M06-2X gives ZrSeTe in I212121 (under uniaxial strain of +1% in the [010] direction) a calculated direct gap Eg,dir of 4.234 eV and a median optical transition energy of 6.889 eV.

HSE06+D3 predicts that C10H6Te2 in P-1 (-3.6% (001) biaxial strain) has a calculated Eg of 2.6 eV.

mBEEF gives LiBi2NbSe6 in C2/m a calculated Eg of 0.6 eV.

MS2 predicts that Cr2Rh2CoNi in Pm (remark: doubtful: it includes the strain energy of another functional's geometry) has an E_form of 0.1 eV/atom.

HSE06 gives KNaNpCl6 in Cm a net spin moment of 0.3 μB per atom.

PBEsol predicts that MgZn3SeTe3 in R3m has an E_form of -0.6 eV/atom.

In experiments on Ni3Fe (Pm-3m), the ordered moment is 2.75 μB (for Fe, neutron diffraction). PBEsol gives Ni3Fe in Pmmm a density of electronic states g(E) within roughly 0.2 eV on either side of the Fermi level of 1.024 states/eV per atom, an average Fermi velocity of 2.675 10⁵ m/s, a spin polarization around the Fermi energy of -66.53 %, a GH of 106.1 GPa, a Young's modulus (Voigt–Reuss–Hill average) of 274.8 GPa and a largest on-site spin moment of 2.683 Bohr magnetons.

HSE06 gives CaMg5As4 in P-3m1 (+1% (0001) biaxial strain) an electron band mass of 0.34 m_0.

BLYP predicts that orthorhombic perovskite CdSnO3 (remark: doubtful: it includes the strain energy of another functional's geometry) has an E_form of -1.3 eV/atom.

r2SCAN gives MgCd2Te3 in Cc (under uniaxial strain of -0.5% in the [010] direction) a mean atomic volume of 35 Å³/atom.

r2SCAN+D3(BJ) predicts that MgAgPt3Si in R3m has an E_form of -0.6 eV/atom.

r2SCAN-L gives Sr2HfSnO6 in C2/m an electron band mass of 0.41 m_0.

optB86b-vdW predicts that BaIrPb in P4/nmm (at 2 GPa) has a density of electronic states g(E) within roughly 0.2 eV on either side of the Fermi level of 0.748 states/eV per atom.

MACE-MPA-0+D3(BJ) (machine-learned potential) gives In3Se2S in P3m1 (remark: without LO-TO splitting) a highest optical phonon frequency at Γ of 266 1/cm.

SOGGA gives PdTaF6 in Fm-3m (at 4 GPa) (remark: doubtful: the average over energy may be far from the value at the Fermi level itself, and can even change the other way) a density of electronic states g(E) within roughly 0.2 eV on either side of the Fermi level of 0.886 states/eV per atom.

In experiments on unstrained PuSb (Fm-3m), the ordered moment is 0.63 μB (for Pu). LDA gives rock-salt PuSb (+1.5% (001) biaxial strain) a density of electronic states g(E) within roughly 0.2 eV on either side of the Fermi level of 4.762 states/eV per atom, an average Fermi velocity of 0.597 10⁵ m/s, a spin polarization around the Fermi energy of 97.51 %, a largest on-site spin moment of 4.803 Bohr magnetons, an E_strain of 7.987 meV atom⁻¹ and a mean in-plane stress (negative in compression) of 2.732 GPa.

AM05 predicts that SnSb in Pmna (remark: doubtful: it includes the strain energy of another functional's geometry) has an E_form of 0.1 eV/atom.

r2SCAN gives B7N3P3As in Imm2 a lattice constant a of 2.975 Å, a lattice parameter b of 2.983 Å, a length of lattice vector c of 29.37 Å, a ρ of 3.640 g/cm³, an average nearest-neighbor distance of 1.792 Å and a shortest center-to-vertex distance in the B coordination polyhedron of 1.697 Å.

PBEsol predicts that Cs2InF5 in P4/mmm (+0.75% (001) biaxial strain) has a calculated direct gap Eg,dir of 5.101 eV.

PET-OMat-S (machine-learned potential) gives Sr2CoO2ClI in I4mm a lowest optical phonon frequency at Γ (imaginary shown as negative) of 57.02 1/cm.

PET-OMat-S (machine-learned potential) predicts that LiIn2GaI4 in P2/m has a lowest optical phonon frequency at Γ (imaginary shown as negative) of -32.28 1/cm.

PBEsol gives Mn2B in Fddd (+1.2% shear strain between [001] and [100]) a density of electronic states g(E) within roughly 0.4 eV on either side of the Fermi level of 0.973 states/eV per atom, an E_strain of 0.669 meV atom⁻¹ and a shearing stress (τ) of 2.096 GPa.

r2SCAN+D3(BJ) predicts that TeO2H2 in P4/mmm (lattice parameters set to TeO2F2 values) has an average nearest-neighbor distance of 1.744 Å and a mean first-shell distance at the H site of 1.665 Å.

PBEsol gives Co3Ag4Cu in P2/m a shortest center-to-vertex distance in the Co coordination polyhedron of 2.467 Å and a maximum first-shell bond length around cobalt of 2.801 Å.

r2SCAN predicts that Sr2GeO2Te2 in C2/m (at 1.5 GPa) has a hole conductivity effective mass (directional harmonic mean) of 0.368 m_0.

PET-OMat-S (machine-learned potential) predicts that Sc3Ag2In in P4/mmm has a C44 of 49.23 GPa, a Hill-averaged Poisson ratio of 0.320, an isotropic aggregate VP of 4.318 km s⁻¹, a polycrystalline transverse sound velocity of 2.223 km s⁻¹ and a Debye temperature derived from elastic moduli of 268.0 K.

PBEsol predicts that AgC2N3 in Pnma (at 4 GPa) has an electron band mass of 0.63 m_0.

LDA gives Ba4Ca2SnGeTe8 in C2/m (remark: doubtful) a hole conductivity effective mass (directional harmonic mean) of 0.638 m_0.

AK13 predicts that In2Ga5PAs6 in R3m has a calculated direct gap Eg,dir of 0.773 eV.

r2SCAN gives Ta8Cr in I4/mmm a mean atomic volume of 17 Å³/atom.

PBEsol predicts that Fe2CoPtNi2 in P4mm has a C44 of 112.8 GPa, a Hill-averaged Poisson ratio of 0.322, an isotropic aggregate VP of 5.474 km s⁻¹, a polycrystalline transverse sound velocity of 2.806 km s⁻¹ and a Debye temperature derived from elastic moduli of 413.0 K.

As measured, unstrained SiC (15R, R3m) has a band gap of 3.02 eV. BLYP predicts that 15R-SiC in R3m (+1.5% shear strain between [11-20] and [1-100]) has a calculated Eg of 2.1 eV.